Calculated properties

HfS6Zr2 [C2/m, #12] / rVV10 / compression modulus: 39 GPa
AuLaO2S [P21, #4], -1.2% biaxial strain parallel to (001) / MACE-MPA-0 (machine-learned potential) (remark: doubtful: this method may have relaxed the cell to another structure than the given one) / mean atomic volume: 19.7 Å³/atom
Al3AsBi3In [Amm2, #38] / rev-vdW-DF2 (remark: without LO-TO splitting) / highest-frequency Γ mode without LO–TO splitting: 310 cm-1
Mg2BeHgZn2TeS5 [P1] / r2SCAN / theoretical bandgap: 1.98 eV
ordered Cd0.6Zn0.4S0.2Te0.8 [Cm, #8] / vdW-DF3-opt2 (remark: doubtful: it includes the strain energy of another functional's geometry) / ΔHf: -0.47 eV per atom
Sn2GeS3Se3 [P3m1] / rVV10 / Voigt–Reuss–Hill shear modulus: 15.87 GPa / Young's modulus E in the Hill approximation: 41.47 GPa / single-crystal elastic constant C11: 99.28 GPa / single-crystal elastic constant C12: 35.91 GPa / single-crystal elastic constant C13: 17.50 GPa / single-crystal elastic constant C33: 34.07 GPa
InAlP2 [R3m], +3% biaxial strain in the (11-20) plane, other dimensions held / GW (G₀W₀@HSE06) / theoretical bandgap: 1.94 eV; vs observed: Al0.5In0.5P (alloy, F-43m): smallest direct gap 2.69 eV (film, 5 K)
NbPt3 [P4/mmm] / optB88-vdW (remark: doubtful: it includes the strain energy of another functional's geometry) / ΔHf: -0.43 eV per atom
Rb2CdHgSb2 [P-6m2] / PET-MAD-S 1.6 (machine-learned potential) / Voigt–Reuss–Hill shear modulus: 16.16 GPa / Young's modulus E in the Hill approximation: 39.45 GPa / single-crystal elastic constant C11: 69.18 GPa / single-crystal elastic constant C12: 21.33 GPa / single-crystal elastic constant C13: 9.57 GPa / single-crystal elastic constant C33: 24.40 GPa
Co2HfSi2 [I4/mmm, #139], biaxially strained by +1.5% in the (100) plane, cell otherwise fixed / HSE06 (remark: without LO-TO splitting) / highest-frequency Γ mode without LO–TO splitting: 500 cm-1
NTi3 [P6322, #182] / WC / DOS within ~0.2 eV of EF: 0.592 states/eV per atom
ordered Ti0.5Zr0.5Zn [Fm-3m, #225], in the HfZrZn2 lattice / PBEsol (remark: doubtful) / electrical resistivity at 300 K: 37.4 μΩ-cm